Computed values

We ran HISS on GaAgS₂ [P3m1] (+3% strain along [112̄0], no Poisson relaxation) (remark: doubtful: the cells may differ in a second way, such as a distortion that only some of them made, so their differences needn't come from the stated change) and found that its electron effective mass is 0.43 m_0.
We ran PBEsol on MnV₃Zn₂O₈ [R3̄m] ((0001) in-plane biaxial strain of -0.75%) and found that its lattice parameter a is 5.778 Å, its length of lattice vector c is 14.97 Å, its D_calc is 5.370 g/cm3, its average nearest-neighbour interatomic distance is 1.964 Å, its shortest V nearest-neighbour distance is 1.994 Å and its longest V–X distance (X = first-shell neighbor) is 2.004 Å.
When ordered Mg₀.₂Hg₀.₄Zn₀.₄Te [F222] is calculated with HSE06, the cell volume per atom is 32 Å³/atom.
When Nb₃C₄ [Immm] is calculated with HSE06, the cell volume per atom is 10 Å³/atom.
We ran PBEsol on Ru₂ReSb [I4/mmm] and found that its electronic DOS in a window of about ±0.2 eV centered on the Fermi energy is 1.127 states/eV per atom and its mean magnitude of the group velocity on the Fermi surface is 2.863 10⁵ m/s.
We ran r2SCAN on VCa₂O₃ [Immm] and found that its cell volume per atom is 12 Å³/atom.
We ran HSE06 on AlSc₄YN₆ [P3m1] and found that its cell volume per atom is 11 Å³/atom.
When Na₂H₁₁PO₈ [Pmn2₁] (-1.5% [100] uniaxial strain) is calculated with PET-OMat-S+D3(BJ) (machine-learned potential), the cell volume per atom is 9 Å³/atom. Experiment gives unstrained Na2H11PO8 (Pmn21) a volume of 9.72 Å³/atom (diffraction).
We ran SCAN on SnGeCSi5 [P222] and found that its electronic DOS in a window of about ±0.2 eV centered on the Fermi energy is 0.098 states/eV per atom.
We ran HSE06+D3 on AsCl₅ [P2₁/c] (lattice fixed to that of SbCl₅) and found that its calculated E_gap is 2.8 eV.
When RhFeMnGe [F4̄3m] is calculated with WC, the formation enthalpy is -0.2 eV/atom.
We ran HSE06+D3 on C3H3BrN2O3 [P21/m] (+0.5% biaxial strain in the (100) plane) and found that its calculated direct band gap is 4.318 eV, its energy relative to the unstrained structure is 0.000 meV/atom and its half-trace of the in-plane stress tensor (compression negative) is 0.104 GPa.